First-principles data

RPBE gives tetragonal potassium niobate a computed smallest valence-to-conduction band gap at the same k-point of 2.422 eV.
PBE0@PBE predicts that an ultrathin sheet of Ga3Te2Se (+4.5% equibiaxial in-plane strain) has a computed smallest valence-to-conduction band gap at the same k-point of 2.242 eV.
HSE06@PBE predicts that rhombohedral In3Ga3WO12 [R3, #146] (+1% biaxial strain parallel to (0001)) has a computed smallest valence-to-conduction band gap at the same k-point of 3.494 eV.
DFT-PBEsol gives tetragonal Na4SSe [P4/mmm, #123] (+2% biaxial strain parallel to (001)) a computed smallest valence-to-conduction band gap at the same k-point of 2.085 eV.
HSE06@PBE gives an ultrathin sheet of WMoTe4 a computed smallest valence-to-conduction band gap at the same k-point of 1.717 eV.
PW91 gives monoclinic ScGaN2 [C2/m, #12] (constrained to the ScInN2 lattice) a computed smallest valence-to-conduction band gap at the same k-point of 0.929 eV.
HSE06@PBE gives natroxalate (NaCO2) (uniaxially strained by +0.5% along [010]) a computed smallest valence-to-conduction band gap at the same k-point of 5.227 eV.
DFT-PBEsol predicts that hexagonal NaSnP [P6_3mc, #186] has a computed smallest valence-to-conduction band gap at the same k-point of 1.200 eV.
GW (G₀W₀@PBE) predicts that PbTiO3 [Amm2] (+2% biaxial strain in the (001) plane) has a computed smallest valence-to-conduction band gap at the same k-point of 4.206 eV.
r²SCAN+rVV10 gives trigonal HfSeS [P-3m1, #164] (+1.5% biaxial strain parallel to (0001)) a computed smallest valence-to-conduction band gap at the same k-point of 1.377 eV.
PBE+D3(BJ) predicts that trigonal Cd8S5Se3 [P3m1, #156] has a computed smallest valence-to-conduction band gap at the same k-point of 0.645 eV.
Measurements on Bi2Te1.5S1.5 (alloy, R-3m) find a band gap of 0.2 eV (ARPES at 10-80 K). DFT-r2SCAN gives monoclinic Bi4S3Te3 [C2/m, #12] a computed smallest valence-to-conduction band gap at the same k-point of 0.190 eV.
When MgZnO2 (alloy, P63mc) is measured, the band gap is 4.5 eV (film). HSE06@PBE predicts that MgZnO2 [P3m1] (-1.5% uniaxial strain along [1-100]) has a computed smallest valence-to-conduction band gap at the same k-point of 3.438 eV.
DFT-r2SCAN predicts that orthorhombic BaSrHfTiO6 [Pmmm, #47] has a computed smallest valence-to-conduction band gap at the same k-point of 2.899 eV.
DFT-r2SCAN predicts that SnGeN2 [Ima2] (+1.5% biaxial strain in the (010) plane) has a computed smallest valence-to-conduction band gap at the same k-point of 1.873 eV.
DFT (LDA) gives monoclinic SbB5N6 [Cm, #8] (constrained to the AlB5N6 lattice) a computed smallest valence-to-conduction band gap at the same k-point of 2.742 eV.
As measured, unstrained MgO (rock salt, Fm-3m) has a band gap of 7.83 eV. DFT-PBEsol gives sodalite-type magnesium oxide (-2% biaxial strain parallel to (001)) a computed smallest valence-to-conduction band gap at the same k-point of 2.715 eV.
HSE06@PBE predicts that tetragonal BaCa3Al2Nb2O12 [I4mm, #107] (constrained to the BaSr3Al2Nb2O12 lattice) has a computed smallest valence-to-conduction band gap at the same k-point of 3.030 eV.
GLLB-SC predicts that HgF2 [Fm-3m] has a computed smallest valence-to-conduction band gap at the same k-point of 3.118 eV.
As measured, AlN (F-43m) has a smallest direct gap of 5.93 eV (film, spectroscopic ellipsometry). DFT (LDA) gives hexagonal aluminum nitride (AlN) [P6_3/mmc, #194] (at 3 GPa) a computed smallest valence-to-conduction band gap at the same k-point of 2.540 eV.
Experimentally, GeO2 (rutile, P42/mnm) has an optical gap of 5.35 eV (direct-allowed transition). HSEsol gives alpha-PbO2-type germanium dioxide a computed smallest valence-to-conduction band gap at the same k-point of 3.718 eV.
HSE06@PBE predicts that orthorhombic Ge3Si5 [Amm2, #38] (+2% (100) biaxial strain, out-of-plane dimension fixed) has a computed smallest valence-to-conduction band gap at the same k-point of 1.048 eV.
DFT (LDA) predicts that an ultrathin sheet of Hf3ZrSe8 has a computed smallest valence-to-conduction band gap at the same k-point of 0.459 eV.
When unstrained GaS (P63/mmc) is measured, the smallest direct gap is 2.79 eV (powder, diffuse reflectance). r²SCAN+D3(BJ) predicts that beta-GaS [P63/mmc] (+1% biaxial strain in the (0001) plane) has a computed smallest valence-to-conduction band gap at the same k-point of 1.817 eV.